Computed values

Cd2(SO4)(OH)2 (#15) / HSE06 hybrid DFT / mean atomic volume: 12.0 Å3/atom
U2Co3Ge (P63/mmc) / r2SCAN meta-GGA / mean atomic volume: 14.6 Å3/atom
MnCrO4 (Cmcm) / r2SCAN+U / mean atomic volume: 12.7 Å3/atom [experiment: volume = 12.84 Å³/atom (298 K, diffraction)]
Ag2BeSiTe4 (#121) / HSE06 hybrid DFT / mean atomic volume: 28.2 Å3/atom